Simulation summary

We ran DFT-r2SCAN on K2Si4O9 (space group P2_12_12_1, no. 19) and found that its mean atomic volume is 13.5 Å^3/atom. Measurements on K2Si4O9 (P63/m) find a volume of 12.00 Å³/atom (diffraction).